[DFT-r2SCAN] Au₂Ti in I4/mmm, No. 139, NM calculation: formation energy from the elements = -0.46 eV/atom
[DFT-r2SCAN] InLiSiO₄ olivine: formation energy from the elements = -2.50 eV/atom
[DFT-r2SCAN] AgNd₅Te₄ in I4/m, No. 87: formation energy from the elements = -1.40 eV/atom
[DFT-r2SCAN] MoGe₂ in Pnma, No. 62: formation energy from the elements = -0.14 eV/atom
[r²SCAN+rVV10] defect chalcopyrite In₂HgSe₄: formation energy from the elements = -0.58 eV/atom
[HSEsol] SnCd₂₃Mg₈Se₃₂ in P4̄2m, No. 111: formation energy from the elements = -0.87 eV/atom
[DFT-HSE06] SrHfP2 in R-3m: formation energy from the elements = -1.35 eV/atom
[r²SCANh] Ga₁₅Ag₁₆AsTe₈S₂₄ in P1, No. 1: formation energy from the elements = -0.53 eV/atom
[DFT-r2SCAN] La35ScMo6O72 in P1: formation energy from the elements = -3.43 eV/atom
[r²SCAN+rVV10] Sr4Ni in Cmce: formation energy from the elements = 0.04 eV/atom
[DFT-r2SCAN] SrAs₂O₆ in P3̄1m, No. 162: formation energy from the elements = -1.93 eV/atom
[r²SCANh] ordered CuGa₀.₈₇₅Al₀.₁₂₅O₂ in C2/m, No. 12: formation energy from the elements = -1.64 eV/atom
[r²SCAN+rVV10] Sn₃Se₄ in R3̄m, No. 166: formation energy from the elements = -0.42 eV/atom
[DFT-r2SCAN] W₂TaB₄ in Immm, No. 71: formation energy from the elements = -0.51 eV/atom
[DFT-r2SCAN] Sn₂Sb₂Te₅ in P3̄m1, No. 164: formation energy from the elements = -0.19 eV/atom
[r²SCAN+rVV10] Rb₂SiTe₅ in I4/mcm, No. 140: formation energy from the elements = -0.61 eV/atom
[DFT-r2SCAN] AlMoFe₂ in Fm3̄m, No. 225: formation energy from the elements = -0.11 eV/atom
[DFT-r2SCAN] SnBeCu₂Te₄ in I4̄, No. 82: formation energy from the elements = -0.25 eV/atom
[DFT-r2SCAN] Ta9VO25 in I-4: formation energy from the elements = -3.05 eV/atom
[r²SCAN+rVV10] TlYSe2 in R-3m: formation energy from the elements = -1.61 eV/atom
[DFT-r2SCAN] Sn₂MnY in Pbam, No. 55: formation energy from the elements = -0.50 eV/atom
[r²SCANh] pyrite-type PtAs₂: formation energy from the elements = -0.64 eV/atom; vs experiment: formation enthalpy -176 kJ/mol (give or take 0.051, at 298 K, from decomposition pressures by torsion effusion)
[r²SCAN+rVV10] In17ZrSe27 in P1: formation energy from the elements = -0.71 eV/atom
[revTPSS] Pd₂Si in P6̄2m, No. 189: formation energy from the elements = -0.77 eV/atom; vs experiment: formation enthalpy -240.2 kJ/mol